TiNiGe2(100) surface (space group Pmn21), 3.9 Å thick by PBEsol -> N(E) within ~0.2 eV of E_F 0.621 states/eV per atom
WN, (11-20) film, about 7 Å thick, with Mo for the outermost W by vdW-DF-cx -> N(E) within ~0.2 eV of E_F 0.546 states/eV per atom
WGeSi (space group Fmm2) by r2SCAN -> N(E) within ~0.2 eV of E_F 0.112 states/eV per atom
Ru3Rh4 (space group C2/m) by PBEsol -> N(E) within ~0.2 eV of E_F 1.099 states/eV per atom
chromium diantimonide (space group Pnnm) by PBE -> N(E) within ~0.2 eV of E_F 0.557 states/eV per atom, near-E_F spin polarization -75.66 %, largest atomic spin magnetic moment 2.225 μ_B [lab value: ordered moment = 1.94 μB (marcasite, for Cr, neutron diffraction)]
W6Mo(11-20) surface (space group R-3), 6.0 Å thick by PBE -> N(E) within ~0.2 eV of E_F 1.059 states/eV per atom
romarchite (tin(II) oxide) by LDA -> N(E) within ~0.2 eV of E_F 0.051 states/eV per atom
hcp metallic silver(11-20) surface, 5.9 Å thick by SCC-DFTB (tight binding) -> N(E) within ~0.2 eV of E_F 0.342 states/eV per atom
titanium(III) nitride(001) surface, 16.8 Å thick by LDA -> N(E) within ~0.2 eV of E_F 0.405 states/eV per atom
hcp technetium(10-10) surface (space group P63/mmc), 7.1 Å thick by vdW-DF -> N(E) within ~0.2 eV of E_F 1.206 states/eV per atom
TaW3(0001) surface (space group R-3m), 4.6 Å thick by PBE -> N(E) within ~0.2 eV of E_F 1.137 states/eV per atom
iron rhodium, film, in (110) orientation,, ~10 Å thick by PBE -> N(E) within ~0.2 eV of E_F 0.871 states/eV per atom, near-E_F spin polarization -58.24 %, largest atomic spin magnetic moment 3.223 μ_B
Pt2GeSi(100) surface (space group Pmn21), 9.1 Å thick by AM05 -> N(E) within ~0.2 eV of E_F 0.410 states/eV per atom
SnCuO2 (space group P4mm) by r²SCAN+D3(BJ) -> N(E) within ~0.2 eV of E_F 0.235 states/eV per atom, mean Fermi speed 5.190 10⁵ m/s
YTiSi (space group P4/nmm) by r2SCAN -> N(E) within ~0.2 eV of E_F 0.484 states/eV per atom, near-E_F spin polarization -24.42 %, largest atomic spin magnetic moment 0.727 μ_B
ZrTi2N3(010) surface (space group Immm), 6.6 Å thick by PBE -> N(E) within ~0.2 eV of E_F 0.382 states/eV per atom